Simulation summary

Calculations on Mo_Zr^{0} (site 1 of 2) in C5MoZr4 [R-3m] (relative to the pure elements, supercell of 30 atoms) with r2SCAN (remark: doubtful: it includes the strain energy of another functional's geometry) yield an E_form of 2.39 eV.
Calculations on NbO4V(110) surface [I4_1md] (d_slab = 4.7 Å) with HSE06 yield a highest spin moment of any atom of 1.484 μB.
With AM05, we obtain for HfS4Sn [Pc] a calculated Eg (direct) of 0.373 eV.
With PBE, we obtain for CuP3Si2(11-20) surface [P3m1] (d_slab = 3.8 Å) a conduction band minimum below the vacuum level of 4.50 eV.
Calculations on a neutral Se vacancy in MnSe [R-3m] (28-atom cell) with LDA yield a calculated largest gap near EF of 0.567 eV and a calculated ε(lowest unoccupied) − ε(highest occupied) of 0.567 eV. As measured, undoped MnSe (NaCl type, Fm-3m) has a band gap of 2.5 eV.
With LDA, we obtain for V_Sc^{0} (site 2 of 3) in N6Sc5Y [P-3m1] (relative to the pure elements, supercell of 36 atoms) an E_form of 10.21 eV.
With PBE, we obtain for ordered PbS0.5Se0.5(100) surface [Pmn2_1] (d_slab = 8.6 Å) (remark: doubtful: it includes the strain energy of another functional's geometry) an E_surf of 0.21 J/m2.
Calculations on AsNb(100) surface [I4_1md] (d_slab = 8.6 Å) with PBEsol yield an E_surf of 2.59 J/m2.
Calculations on monoclinic O2Zr [P2_1/c] with PBEsol yield an atomic volume of 11.6 A^3/atom. Experiment gives it a volume of 11.74 Å³/atom (diffraction).
Calculations on a neutral Cu interstitial in SiGe3 [P-4m2] (32-atom cell, Si-rich) with r2SCAN yield an E_form of 2.10 eV.
Calculations on Co2Cu(001) surface [C2/m] (d_slab = 11.3 Å) with LDA yield an E_surf of 2.83 J/m2.
Calculations on Cl_P^{0} (site 2 of 2) in ordered Li4PBr0.5Cl0.5 [P2/m] (24-atom supercell) with r²SCAN+D3(BJ) yield a calculated largest gap near EF of 1.182 eV and a calculated ε(lowest unoccupied) − ε(highest occupied) of 0.032 eV.
Calculations on Sn_Si in tetragonal Si2W (1 out of 18) with PBEsol yield a substitutional energy of 2.24 eV.
With PBEsol, we obtain for ordered Na0.5Li0.5NbO3 [R3] an atomic volume of 11.3 A^3/atom.
With r²SCAN+SOC, we obtain for HfTi3 [P4/mmm] a calculated energy band gap of 0.00 eV.
With HSEsol, we obtain for CsCl-type GaIr(110) surface [Pm-3m] (d_slab = 6.5 Å) a work function of 5.40 eV.